First-principles data

BaCaSn2Te2O12 (P312) by r²SCAN -> volume 14.6 Å³ per atom
AlB2-type MnB2 (P6/mmm) by r²SCAN -> volume 7.9 Å³ per atom [lab value: volume = 7.92 Å³/atom (diffraction)]
CsBiSb (C2/m) by r2SCAN+rVV10 -> volume 44.2 Å³ per atom
rhombohedral LiCuAl7O14H5 (R3m, #160) by r²SCAN -> volume 8.0 Å³ per atom
rhombohedral MgSbSiF9 (R3c, #161) by r2SCAN+rVV10 -> volume 12.6 Å³ per atom
rhombohedral Ba8Hf3Zr5O24 (R-3m, #166) by HSEsol -> volume 14.3 Å³ per atom
orthorhombic MgSnN2 (Pbam, #55) by HSE -> volume 14.0 Å³ per atom
SrNi2F6 (P-31m) by r2SCAN+U -> volume 13.9 Å³ per atom
orthorhombic K3PtAu3 (Cmcm, #63) by r2SCAN+rVV10 -> volume 27.1 Å³ per atom
monoclinic Lu2CrSbO7 (C2/c, #15) by r2SCAN+U -> volume 11.7 Å³ per atom
NbZn2Ga (Cmcm) by r²SCAN -> volume 15.2 Å³ per atom
trigonal Li2TiO2 (P3m1, #156) by r²SCAN -> volume 11.1 Å³ per atom
tetragonal AgZnAuSiTe4 (I-4, #82) by r²SCAN -> volume 29.5 Å³ per atom
tetragonal Cs4MgZn5Te8 (P-42m, #111) by r²SCAN -> volume 34.9 Å³ per atom
Ba3Ca5Mg2NiPt (Imm2) by r²SCAN -> volume 34.6 Å³ per atom
orthorhombic Zn15In2P12 (F222, #22) by r²SCAN -> volume 19.4 Å³ per atom